PBE0 predicts that Pb3ZrF10 [Pnma] has a theoretical band gap of 7.1 eV. r²SCAN predicts that KOsO3 [P63/mmc] has an energy of formation of -1.5 eV/atom. Measurements on Li2BaSnS4 (I-42m) find a band gap of 3.07 eV (powder). HSE06 gives Li2BaSnS4 [I-42m] a theoretical least direct gap of 3.58 eV. Boltzmann equation in PET-MAD, on a structure that the potential relaxed and DFT didn't gives tantalum dioxychloride (TaO2Cl) [Cmcm] (temperature: 300) a mean lattice thermal conductivity at 300 K by the Boltzmann equation in a learned potential of 6.05 W/(m K), a mean lattice thermal conductivity with one isotope of each element at 300 K by the Boltzmann equation in a learned potential of 6.07 W/(m K), a mean width of the phonons, as a share of their frequency, at 300 K by the Boltzmann equation in a learned potential of 5.1 %, a share of the lattice thermal conductivity that is tunnelling between modes at 300 K by the Boltzmann equation in a learned potential of 5 %, a share of the heat-carrying phonons' scattering that is by four-phonon collisions at 300 K by the Boltzmann equation in a learned potential of 13 % and a free path beyond which half of the heat is carried at 300 K by the Boltzmann equation in a learned potential of 17.4 nm. r²SCAN gives NpIr2Si2 [I4/mmm] a volume of 17 Å³/atom. r²SCAN+U predicts that Rb2ScTiCl6 [P-3m1] has a density of 2.88 g/cm³ and an energy above competing phases of 54 meV/atom. r²SCAN gives ZrCrAl [Cmcm] a net moment of 0.0 μB/atom. r²SCAN predicts that YIrSb [Pnma] has an energy of formation of -1.0 eV/atom. PBE predicts that MnBe [Pm-3m] has a density of 5.34 g/cm³, an energy above competing phases of 108 meV/atom, a cohesive energy of 3.90 eV/atom and a states at Fermi level of 0.59 per eV per atom. r²SCAN gives LiMgInPb3 [C2] a theoretical band gap of 0.0 eV. r²SCAN predicts that LiV3O6 [Cm] has a theoretical least direct gap of 0.32 eV. r²SCAN+U gives MnScF6 [C2/m] an energy of formation of -3.5 eV/atom. the RPA on formation and cohesion (on PBEsol's orbitals) predicts that B2 lithium auride has a cohesive energy by the RPA of 2.84 eV per atom and a formation energy by the RPA of -0.50 eV per atom. r²SCAN gives KH3PO4Cl [P3] a density of 2.19 g/cm³, an energy above competing phases of 31 meV/atom and a cohesive energy of 4.10 eV/atom. r²SCAN predicts that YAlC4 [I41/amd] has a net moment of 0.0 μB/atom. r²SCAN+rVV10 gives M-Nb2O5 [I4/mmm] a net moment of 0.0 μB/atom. r²SCAN gives IrGe [P63/mmc] a shear modulus of 77 GPa and a Young's modulus of 206 GPa. r²SCAN gives TaGeSi [P3212] an energy of formation of -0.3 eV/atom. Experimentally, Li4SnS4 (orthorhombic, Pnma) has a band gap of 3.54 eV. HSE06 gives lithium orthothiostannate (Li4SnS4) [I-42m] a theoretical band gap of 3.9 eV. r²SCAN predicts that Nb2AlN [P-3m1] has a density of 6.66 g/cm³, an energy above competing phases of 262 meV/atom, a cohesive energy of 6.01 eV/atom and a states at Fermi level of 0.51 per eV per atom. r²SCAN predicts that MnNiAs [Pnma] has a largest atomic moment of 3.87 μB, a magnetisation of 1.10 T, a size of the spin polarisation at Fermi level of 46 % and a lead of parallel spins over the best other order of 48 meV per magnetic atom. PBE gives Ba3Y4O9 [R32] a volume of 17 Å³/atom. r²SCAN+rVV10 predicts that Li4Ag2Sn [C2/m] has a volume of 17 Å³/atom. r²SCAN+rVV10 gives PaO2Cl [Cmcm] a density of 8.02 g/cm³ and a cohesive energy of 6.83 eV/atom.